DFT results

formula	space group	case	method	ionization energy [eV]	measured
orthorhombic GeS	Pnma	(100) surface	r²SCAN+D4	5.05	GeS (orthorhombic layered, Pnma): ionisation energy 5.74 eV (XPS)
Al2Sn4O10(O2)	P-1	(001) surface	r²SCAN+rVV10	6.54	-
LiCdBO3 (001) surface	P-1	-	r²SCAN	6.03	-
GaVO4 (112) surface	Cmcm	-	r²SCAN	8.11	-